| formula | symmetry | theory | remark | ω_max(Γ) [cm-1] | measured |
|---|---|---|---|---|---|
| Ruddlesden-Popper strontium orthotitanate | - | r²SCAN+rVV10 | without LO-TO splitting | 570 | highest zone-centre phonon = 578 cm⁻¹ (powder, Raman) |
| cubic strontium titanium oxide | Pm-3m | B3LYP | without LO-TO splitting | 522 | highest zone-centre phonon = 546 cm⁻¹ (cubic perovskite, earlier experimental reports) |
| bismoclite (bismuthyl chloride) | - | MS2 | without LO-TO splitting | 483 | - |
| wolframite-type manganese(II) tungstate | - | B3LYP | without LO-TO splitting | 878 | highest zone-centre phonon = 885 cm⁻¹ (Raman scattering) |
| spinel ZnCr2S4 | Fd-3m | PET-OMat, harmonic, on a structure that the potential relaxed and DFT didn't | without LO-TO splitting | 368 | - |
| hexagonal BaMnO3 (barium manganite) | P6_3mc | MS2 | without LO-TO splitting | 677 | highest zone-centre phonon = 660 cm⁻¹ (single crystal, 295 K, Raman) |
| alpha-KLuW | - | rVV10 | without LO-TO splitting | 893 | - |
| portlandite hydrated lime | - | r²SCAN+D4 | without LO-TO splitting | 3803 | highest zone-centre phonon = 3645 cm⁻¹ (brucite type, powder, infrared spectroscopy) |
| monoclinic LiV3O8 (lithium trivanadate) | P2_1/m | PET-OMat, harmonic, on a structure that the potential relaxed and DFT didn't | without LO-TO splitting | 1008 | - |
| monoclinic KPb2Cl5 (potassium lead chloride) | P2_1/c | DFT-PBE | it relaxed far from the starting structure; without LO-TO splitting | 205 | - |
| inverse spinel magnesium ferrite | Imma | rVV10 | without LO-TO splitting | 607 | - |
| YVO4 | I41/amd | HSE06+D3 | without LO-TO splitting | 955 | highest zone-centre phonon = 891 cm⁻¹ (powder, FT-Raman) |